Benchmark for LiBr·H2O (Cmcm)

### Formation energy
| source | value | notes |
|---|---|---|
| expt. | -662.4 kJ/mol for LiH2BrO, or -1.373 eV/atom | formation enthalpy, powder, 298.15 K, National Bureau of Standards evaluation of thermochemical measurements |
| PBE+D3 | -1.37 eV/atom | calculated |
| r2SCAN | -1.357 eV/atom | calculated |
| PBEsol | -1.368 eV/atom | calculated |
| SevenNet-0 (machine-learned potential) | -1.335 eV/atom | calculated |
| r²SCAN+rVV10 | -1.374 eV/atom | calculated |

### Volume
| source | value | notes |
|---|---|---|
| expt. | 12.80 Å³/atom | diffraction |
| r2SCAN | 12.68 Å³/atom | calculated |
| PBEsol | 12.23 Å³/atom | calculated |
| r²SCAN+rVV10 | 12.37 Å³/atom | calculated |
| SevenNet-0 (machine-learned potential) | 13.14 Å³/atom | calculated |
| PBE+D3 | 12.42 Å³/atom | calculated |
| PET-OMat-S (machine-learned potential) | 12.89 Å³/atom | calculated |